Simulation summary

Measurements on AlO4P (P3121) find a volume of 12.89 Å³/atom (diffraction). When AlO4P (space group Cmmm, no. 65) is calculated with r²SCAN, the cell volume per atom is 8.0 Å³/atom.
We ran r²SCAN on GeInN3Zn (space group P61, no. 169) and found that its cell volume per atom is 12.6 Å³/atom.
When Sn2Si (space group P21/c) is calculated with r²SCAN, the cell volume per atom is 30.4 Å³/atom.
When Nb2O5Ti (space group P-1, no. 2) is calculated with r2SCAN+U, the cell volume per atom is 11.8 Å³/atom.
When PdIn2SiSe6 (space group P-3m1) is calculated with r2SCAN+rVV10, the cell volume per atom is 24.6 Å³/atom.
We ran r2SCAN+U on Ni2O5Ti (space group P1, no. 1) and found that its cell volume per atom is 9.8 Å³/atom.
When FeHfNiO5 (space group Cc, no. 9) is calculated with r2SCAN+U, the cell volume per atom is 11.1 Å³/atom.
We ran r²SCAN on CsF4Pd (space group C2/c, no. 15) and found that its cell volume per atom is 17.3 Å³/atom.
When CoN2Sr2 (space group I4/mmm, no. 139) is calculated with r²SCAN, the cell volume per atom is 18.6 Å³/atom.
When AlNb3O6 (space group P-1, no. 2) is calculated with r²SCAN, the cell volume per atom is 13.6 Å³/atom.
We ran r2SCAN+U on Ag2BaMnO6 (space group P-1, no. 2) and found that its cell volume per atom is 14.6 Å³/atom.
We ran r²SCAN on Cu3InO6 (space group P-3m1, no. 164) and found that its cell volume per atom is 11.0 Å³/atom.
When HfO5Pd2 (space group Pnma, no. 62) is calculated with r²SCAN, the cell volume per atom is 11.3 Å³/atom.
When Cs3F9Mn2Na2 (space group I4/mmm, no. 139) is calculated with r2SCAN+U, the cell volume per atom is 16.7 Å³/atom.
When CsPaSe3 (space group Pnma) is calculated with HSEsol, the cell volume per atom is 34.1 Å³/atom.
We ran r²SCAN on CoMn2 (space group Imma, no. 74) and found that its cell volume per atom is 12.6 Å³/atom.
When BaRh4Si4 (space group I4/m, no. 87) is calculated with r²SCAN, the cell volume per atom is 17.6 Å³/atom.
When C3Sb4 (space group P-43m, no. 215) is calculated with r2SCAN+rVV10, the cell volume per atom is 17.9 Å³/atom.
When Cs4CuGaTe4 (space group Pban) is calculated with r2SCAN+rVV10, the cell volume per atom is 41.5 Å³/atom.
We ran r²SCAN on AlN2OP (space group Cc, no. 9) and found that its cell volume per atom is 12.2 Å³/atom.
We ran r²SCAN on In2MoO3 (space group Pm, no. 6) and found that its cell volume per atom is 16.5 Å³/atom.
We ran r²SCAN on BN3Zn3 (space group I-43m, no. 217) and found that its cell volume per atom is 11.5 Å³/atom.
When ScSi3 (space group Pmma, no. 51) is calculated with r²SCAN, the cell volume per atom is 19.1 Å³/atom.
When GaPtTaTe5 (space group P21/m, no. 11) (no spin) is calculated with r2SCAN+rVV10, the cell volume per atom is 27.3 Å³/atom.